First-principles data

CsAlAs2S5 (C2) / HSE06 / theoretical bandgap: 3.31 eV
alpha-trisilicon tetranitride / evGW0 / theoretical bandgap: 7.20 eV; vs measured: optical gap = 5.6 eV (powder, diffuse reflectance edge)
lutetium oxide chloride (R-3m, #166) / DD-r²SCANH with spin-orbit coupling / theoretical bandgap: 7.35 eV
Li2Ge(CN2)2 (P-3m1, #164) / HSE06 / theoretical bandgap: 2.67 eV
KSiBO4 (P63) / HSE06 / theoretical bandgap: 7.28 eV
SrPaTaO6 (P-6c2, #188) / r2SCAN / theoretical bandgap: 3.77 eV
BiScSe3 (C2/m, #12) / r²SCAN+rVV10 / theoretical bandgap: 1.52 eV
iron trihydroxide (P6_3, #173) / r²SCAN+rVV10 / theoretical bandgap: 1.78 eV
PtTeBr (P42/mmc) / r²SCAN+rVV10 / theoretical bandgap: 0.00 eV
europium pyrosilicate (C2/m, #12) / r2SCAN / theoretical bandgap: 0.66 eV
CsCu3Te2 (P-3m1, #164) / HSE06 / theoretical bandgap: 2.03 eV
BaHAt (P4/nmm, #129) / DD-RSH-CAM with spin-orbit coupling / theoretical bandgap: 3.51 eV
manganese(II) chromate (C2/m, #12) / r²SCAN+rVV10 / theoretical bandgap: 0.00 eV
orthorhombic indium(II) sulfide / HSE06 / theoretical bandgap: 1.81 eV; vs measured: band gap = 1.9 eV (orthorhombic)
CsMo3O8 (P-3m1, #164) / HSE06 / theoretical bandgap: 1.84 eV
Li3ZnInSi2 (P6_3mc, #186) / HSE06 / theoretical bandgap: 0.12 eV